Computed values

When platinous sulfide (PtS) [P42/m] is calculated with DFT (r2SCAN), the bulk modulus K is 159 GPa.

When Pd2TmSi [Pnma] is calculated with DFT (r2SCAN), the bulk modulus K is 143 GPa.

We ran DFT (r2SCAN) on strontium pyrotantalate (Sr2Ta2O7) [Fd-3m] and found that its bulk modulus K is 168 GPa.

When GaFe4Mn [P-3m1] is calculated with DFT (r2SCAN), the bulk modulus K is 122 GPa.

We ran r²SCAN+rVV10 on lanthanum platinum borocarbide (LaPt2B2C) [I4/mmm] and found that its bulk modulus K is 207 GPa.

When Y3SbSe2 [Immm] is calculated with DFT (r2SCAN), the bulk modulus K is 75 GPa.

When HfH2Te [R3m] is calculated with r²SCAN+rVV10, the bulk modulus K is 99 GPa.

When cobalt(II) metaphosphate (CoP2O6) [C2/c] is calculated with DFT (r2SCAN), the bulk modulus K is 72 GPa.

When beta-MgPd3 [Pm-3m] is calculated with DFT (r2SCAN), the bulk modulus K is 144 GPa.

We ran DFT (r2SCAN) on InZnAgTe3 [C222] and found that its bulk modulus K is 45 GPa.

When ScAsTe [P4/nmm] is calculated with r²SCAN+rVV10, the bulk modulus K is 76 GPa.

When AlSiTe [R-3m] is calculated with DFT (r2SCAN), the bulk modulus K is 24 GPa.

When Sn(CO3)2 [Pa-3] is calculated with DFT (r2SCAN), the bulk modulus K is 74 GPa.

When Pd3Zn2O8 [C2/m] is calculated with r²SCAN+U, the bulk modulus K is 148 GPa.

We ran DFT (r2SCAN) on Ag4SO4Se [P213] and found that its bulk modulus K is 51 GPa.

When NiYGe2 [Cmcm] is calculated with DFT (r2SCAN), the bulk modulus K is 110 GPa.

We ran r²SCAN+D4 on Sc3BiTe2 [R-3m] and found that its bulk modulus K is 67 GPa.

We ran DFT (r2SCAN) on Sc7C2Cl10 [C2/m] and found that its bulk modulus K is 35 GPa.

When La2NiSi [Pmc21] is calculated with r²SCAN+rVV10, the bulk modulus K is 66 GPa.

We ran DFT (r2SCAN) on MgCd2ZnTe4 [I-42m] and found that its bulk modulus K is 42 GPa.

We ran r²SCAN+rVV10 on VScTe2O8 [P21/c] and found that its bulk modulus K is 50 GPa.

We ran DFT (r2SCAN) on TlPt2Sb3 [Pm] and found that its bulk modulus K is 92 GPa.

When In2RbAs2 [P63/mmc] is calculated with r²SCAN+rVV10, the bulk modulus K is 38 GPa.

We ran DFT (r2SCAN) on In2O3 [Pbcn] and found that its bulk modulus K is 183 GPa. In experiments on In2O3 (Ia-3), the bulk modulus is 184 GPa (powder, synchrotron XRD in diamond anvil cell at room temperature).

When TiGeO4 [Cmmm] is calculated with r²SCAN+rVV10, the bulk modulus K is 247 GPa.

We ran r²SCAN+rVV10 on Ca4Se3 [R-3m] and found that its bulk modulus K is 42 GPa.

When TiAlLiO4 [Imma] is calculated with r²SCAN+U+rVV10, the bulk modulus K is 155 GPa.

We ran r²SCAN+rVV10 on trizirconium tetranitride (Zr3N4) [Pnma] and found that its bulk modulus K is 211 GPa. As measured, Zr3N4 (cubic (c-Zr3N4), I-43d) has a bulk modulus of 219 GPa.

When AlCs3O3 [P21/c] is calculated with r²SCAN+rVV10, the bulk modulus K is 33 GPa.

When InCdPSe [R3m] is calculated with DFT (r2SCAN), the bulk modulus K is 59 GPa.

We ran DFT (r2SCAN) on Sn12Pt4Rb [Im-3] and found that its bulk modulus K is 79 GPa.

We ran DFT (r2SCAN) on CrTaO4 [I41md] and found that its bulk modulus K is 234 GPa. Experimentally, CrTaO4 (alloy, P42/mnm) has a bulk modulus of 181 GPa.